PBE run on Cu2MgHfS4 (P-3m1) finished: D_calc = 4.502 g/cc, mean NN distance = 2.235 angstrom, a-axis lattice constant = 3.701 angstrom, lattice parameter c = 14.24 angstrom, ⟨d⟩ from the Hf site to its 6 NNs = 2.585 angstrom
PBE+D3(BJ) run on PdPtSe2 (C2/m, no. 12) finished: ⟨d⟩ from the Se site to its 3 NNs = 2.445 angstrom
PBE run on GeZrCSn (Pmm2, no. 25) finished: formation energy per atom = 0.30 eV/atom
PET-OMat-S (machine-learned potential) run on Fe2CoPd (R-3m, no. 166) finished: formation energy per atom = 0.06 eV/atom
PBE run on TiWO5 (Pmn21, no. 31) finished: formation energy per atom = -2.50 eV/atom
LDA run on YSc5N6 (P-3m1) finished: mean atomic volume = 11.4 A^3/atom
SCAN run on Hf2SnGeO8 (Cmmm), -0.5% biaxial strain in the (001) plane finished: CBM effective mass = 0.36 m_e
PBE run on AgGaSeTe (Cc, no. 9), -1.2% biaxial strain in the (001) plane finished: direction-averaged hole mass mh (harmonic mean) = 0.104 m_e
PBEsol run on MoTiTe4 (P4/mmm, no. 123), +0.75% biaxial strain in the (001) plane finished: mean density of states in a window of roughly ±0.2 eV centred on EF = 1.112 states/eV per atom, spin polarisation of the electronic states near the Fermi level = 4.69 %, largest local magnetic moment (spin contribution) = 1.264 μ_B, strain-induced change in total energy = 0.504 meV atom⁻¹, ⟨σ∥⟩ (tension positive) = 0.569 GPa
WC run on PtGeSeTe (P4/mmm, no. 123) finished: mean density of states in a window of roughly ±0.2 eV centred on EF = 0.380 states/eV per atom, mean carrier speed at the Fermi energy = 9.831 10⁵ m/s
SevenNet-0+D3(BJ) (machine-learned potential) run on WMoS4 (P-6m2, no. 187) finished: lowest zone-center optical phonon frequency (negative if imaginary) = 28.25 1/cm
r2SCAN run on MgZnO2 (P3m1) finished: B0 = 136 GPa
PBEsol run on Cr4MnFeB4 (P4/m, no. 83), on the lattice of Mo4MnFeB4 finished: net magnetic moment μ = 0.53 μ_B/atom
LDA run on half-Heusler LiInSn (remark: doubtful) finished: mean density of states in a window of roughly ±0.2 eV centred on EF = 0.070 states/eV per atom
rev-vdW-DF2 run on omega-phase titanium finished: mean atomic volume = 16.8 A^3/atom; vs experimental value: Ti (P63/mmc): volume 17.66 Å³/atom (diffraction)
PBE+D3 run on CdI2-type tin diselenide (remark: without LO-TO splitting) finished: highest phonon wavenumber at q = 0 (without LO–TO splitting) = 238 1/cm
PBE+U run on Gd5Al2Sb6 (Pbam, no. 55) finished: formation energy per atom = -0.77 eV/atom
PBEsol run on Li2La2GaSi2 (Cmc21, no. 36) finished: mean density of states in a window of roughly ±0.4 eV centred on EF = 0.459 states/eV per atom
PET-OMAD-S+D3(BJ) (machine-learned potential) run on H2CdO2 (P-3m1) finished: mean atomic volume = 9.4 A^3/atom; vs experimental value: H2CdO2 (Cm): volume 9.85 Å³/atom (diffraction)
B3LYP run on As2Sn2O7 (Fd-3m, no. 227) finished: calculated energy band gap = 3.96 eV
PBE run on NaCl-type ytterbium monoselenide, +3% biaxial strain in the (001) plane finished: strain-induced change in total energy = 18.28 meV atom⁻¹, ⟨σ∥⟩ (tension positive) = 3.691 GPa
LDA run on PbMgSe2 (P3m1, no. 156) finished: direction-averaged hole mass mh (harmonic mean) = 0.806 m_e
PBEsol run on CuSi4 (Ccce, no. 68) finished: mean density of states in a window of roughly ±0.4 eV centred on EF = 0.321 states/eV per atom
MACE-MPA-0 (machine-learned potential) run on FeCo7 (Cmm2, no. 35), +2% uniaxial strain along [010] finished: mean atomic volume = 11.2 A^3/atom
r2SCAN run on iron monosilicide (F-43m, no. 216) finished: net magnetic moment μ = 1.15 μ_B/atom; vs experimental value: FeSi (phase not stated): saturation moment per atom 0.1 μB (5 K, disordered alloy, per Fe atom, magnetisation measurements)
PBEsol run on SnSi2O6 (C2, no. 5), -1.5% uniaxial strain along [100] finished: strain-induced change in total energy = 0.368 meV atom⁻¹, σ_uniaxial (tensile > 0) = -0.577 GPa
PBEsol run on Ta3Si3C5 (Cm, no. 8), +3% biaxial strain in the (001) plane, other dimensions held finished: mean NN distance = 1.950 angstrom, shortest bond length from Si to its first coordination sphere = 1.832 angstrom, maximum first-shell bond length around silicon = 2.161 angstrom
PBEsol run on thiospinel nickel cobalt sulfide, -1.2% biaxial strain in the (110) plane finished: mean density of states in a window of roughly ±0.4 eV centred on EF = 0.506 states/eV per atom, strain-induced change in total energy = 3.371 meV atom⁻¹, ⟨σ∥⟩ (tension positive) = -3.155 GPa
HSE06@PBE run on CsKHfF6 (P3m1, no. 156), -1.2% biaxial strain in the (0001) plane finished: calculated energy band gap = 9.59 eV
PBEsol run on LuLaTa2O8 (P2, no. 3) finished: calculated energy band gap = 3.91 eV
LDA run on 3R-TaS2 (R3m), started as R3m (form 1) finished: mean density of states in a window of roughly ±0.2 eV centred on EF = 0.744 states/eV per atom, mean carrier speed at the Fermi energy = 2.774 10⁵ m/s
PBEsol run on BaCuGaP2 (I-4m2, no. 119) finished: a-axis lattice constant = 3.902 angstrom, lattice parameter c = 13.05 angstrom, D_calc = 5.559 g/cc, mean NN distance = 2.603 angstrom